GGA-PBEsol run on Sr2YbTl2H2 (I4/mmm) finished: minimum eigenvalue of the electron-phonon resistivity tensor ρe-ph at 300 K = 18.60 micro-ohm cm, ratio of the resistivity along the least conductive direction to that along the most conductive = 4.30, phonon-limited electrical resistivity at 77 K from the Ziman formula = 5.83 micro-ohm cm, relative temperature coefficient of the electron-phonon resistivity, d(ln ρ)/dT, at 300 K = 0.34 % per K
r²SCAN run on NaNbTeS (P-3m1) finished: net magnetic moment μ = 0.0 Bohr magnetons per atom
HSE run on RbIO3 (R3m) finished: computed Eg (direct) = 3.78 eV, computed band gap including spin-orbit coupling = 3.59 eV; vs measured: optical gap = 4.0 eV (at an unstated temperature), band gap = 4.0 eV (powder)
r²SCAN+rVV10 run on ThAsSe (I4/mmm) finished: width of the spectral range with hyperbolic behavior = 0.55 eV, chroma = 8, CIELAB L* = 64, a* = 7, b* color value (+ yellow, − blue) = 3, lowest plasma energy ħω_p over all polarisations = 1.20 eV
r²SCAN run on sodium hexafluorohafnate (Na2HfF6) (P2_1/c) finished: total (electronic + ionic) dielectric constant = 6
r²SCAN run on Ca2Pt2In (C2/c) finished: mean atomic volume = 23 Å³/atom
r²SCAN+D4 run on GaSe (P-3m1) finished: density ρ = 4.99 g/cm³; vs measured: GaSe (hexagonal, P63/mmc): density = 5.03 g/cm³
HSE run on Rb4PbBr6 (R-3c) finished: computed Eg (direct) = 4.85 eV
an independent-particle absorption spectrum (r²SCAN, shifted to HSE06's gap) run on Rb2Zn2O3 (Pbam), gap: HSE06, wavelength: 589, thickness: 500 finished: computed offset of the absorption edge above Eg = 0.04 eV, index of refraction at 589 nm = 1.85, birefringence at 589 nm = 0.186
r²SCAN run on K2Mg2TeO6 (C2/m) finished: net magnetic moment μ = 0.0 Bohr magnetons per atom
r²SCAN run on Rb2CdSiO4 (P2_1) finished: computed band gap = 3.3 eV
r²SCAN run on YPd2In (P6_3/mmc) finished: G-modulus = 34 GPa, modulus of elasticity = 91 GPa